Computed values

Task: estimate the PBEsol result for a neutral Ta vacancy in M'-YTaO4 (space group P2/c) (24-atom cell) (remark: doubtful).
Answer: net spin moment of the cell 0.226 μB and largest spin moment on one atom 0.181 μB

Task: estimate the r2SCAN result for Ba2CaPbNb4O12 (space group Fmmm).
Answer: density of states within about 0.4 eV of the Fermi level 0.283 states/eV per atom

Q: What does PBEsol give for a neutral C interstitial in CaMg14Mn (space group Amm2) (32-atom cell)?
A: The largest shift of a host atom is 0.290 Å.

Q: What does PBE+D3 give for In_Sn in BaSnF₆ (barium hexafluorostannate) (space group R3̄, no. 148) (1 in 4) (remark: doubtful: it includes the strain energy of another functional's geometry)?
A: The substitution energy is 3.9 eV.

Q: What does revPBE give for the rhombohedral bismuth(0001) surface (space group R3̄m, no. 166) (11.6 Å film) (remark: doubtful)?
A: The density of states within about 0.2 eV of the Fermi level is 0.085 states/eV per atom.

Q: What does BLYP give for a (100) film of NiPt (about 9 Å thick ({111} on the underlying cubic axes), with Cu for the outermost Pt)?
A: The calculated band gap is 0.0 eV.

Q: What does MACE-MPA-0 (machine-learned potential) give for the (110) surface plane of Fe-Co-Al compound Fe₃Co₂Al (space group P4/mmm, no. 123) (7.9 Å film)?
A: The surface energy is 2.1 J/m².

Q: What does PBE+D3(BJ) give for a sheet of 4H-SnS2 (space group P63mc) (1 layer)?
A: The hole mass (harmonic mean over directions) is 0.459 m_e.

Q: What does r2SCAN give for neutral v_Ga (site 2 of 2) in indium gallium aluminum nitride In₄Ga₃AlN₈ (space group P4̄, no. 81) (32-atom cell, from the pure elements) (remark: doubtful: it includes the strain energy of another functional's geometry)?
A: The formation energy is 7.3 eV.

Q: What does LAK give for the Ru-Pd-Bi compound RuPd₂Bi₃ (space group R3̄c, no. 167)?
A: The density of states within about 0.4 eV of the Fermi level is 0.565 states/eV per atom.

Task: estimate the GFN1-xTB (tight binding) result for the gallium aluminum phosphide GaAl₂P₃ (space group P3m1, no. 156).
Answer: bulk modulus 64 GPa

Q: What does PBEsol give for neutral v_Ni (site 1 of 2) in Ni₂GeSi (space group P2₁/m, no. 11) (32-atom cell)?
A: The density of states within about 0.4 eV of the Fermi level is 0.327 states/eV per atom.

Task: estimate the rev-vdW-DF2 result for the lead tin selenide PbSnSe₃ (space group P3m1, no. 156).
Answer: density of states within about 0.2 eV of the Fermi level 0.250 states/eV per atom

Q: What does PBE give for Ga substituting for Ge in GeCSi6 (space group R3) (1 in 4)?
A: The density of states within about 0.4 eV of the Fermi level is 0.133 states/eV per atom.

Task: estimate the PBEsol result for neutral v_Al (next to 10 Al and 2 Mo) in Mo-Al compound MoAl₅ (space group P1̄, no. 2) (36-atom cell).
Answer: density of states within about 0.4 eV of the Fermi level 0.218 states/eV per atom

Task: estimate the PBEsol result for the (010) surface plane of sodium cadmium tin selenide Na₂CdSnSe₄ (space group C2/m, no. 12) (8.0 Å film).
Answer: ionization energy 5.4 eV

Q: What does PBE give for Bi substituting for Sn (4-fold site) in Sn5C3 (space group P-43m) (1 in 20)?
A: The lattice constant a is 5.523 Å, the mean distance from the doped site to its 4 nearest neighbours is 2.745 Å and the change in volume per atom is 0.627 %.

In the lab, PbSb2O6 (P-31m) shows an optical gap of 3.54 eV (taking the edge as indirect, at an unstated temperature, by diffuse reflectance, on a powder).
Q: What does HSE06 give for the (112̄0) surface plane of PbSb₂O₆ (lead metaantimonate) (space group P3̄1m, no. 162) (10.8 Å film)?
A: The calculated band gap is 3.5 eV.

Q: What does HSE06@PBE give for the (112̄0) surface plane of NaBiS₂ (sodium bismuth sulfide) (space group R3̄m, no. 166) (6.0 Å film)?
A: The electron affinity is 3.8 eV.

Task: estimate the r2SCAN result for the CaF2-type nickel disilicide(111) surface (6.2 Å film).
Answer: density of states at the Fermi level 0.524 states/eV per atom

When HfSi2 (Cmcm) is measured, the band gap is 0 eV (metallic, no gap).
Task: estimate the PBE result for HfSi₂ (hafnium disilicide) (space group Fddd, no. 70).
Answer: calculated band gap 0.0 eV

Task: estimate the MS2 result for As substituting for Sn (next to 4 Sn) in Sn2Si (space group Imma) (1 in 20) (remark: doubtful: it includes the strain energy of another functional's geometry).
Answer: substitution energy 0.2 eV

Task: estimate the PBEsol result for the (100) surface of RuFe2 (space group Fmmm) (5.7 Å film).
Answer: density of states within about 0.2 eV of the Fermi level 1.171 states/eV per atom, spin polarisation near the Fermi level -2.40 % and largest spin moment on one atom 2.950 μB

Q: What does PBE give for vanadium at the tungsten position in WO₃ (tungsten trioxide) (space group Cmcm, no. 63) (1 in 8) (remark: doubtful: the cells may differ in a second way, such as a distortion that only some of them made, so their differences needn't come from the stated change)?
A: The lattice constant a is 5.478 Å, the lattice constant b is 5.492 Å, the lattice constant c is 7.562 Å, the mean distance from the doped site to its 6 nearest neighbours is 1.924 Å and the change in volume per atom is -1.087 %.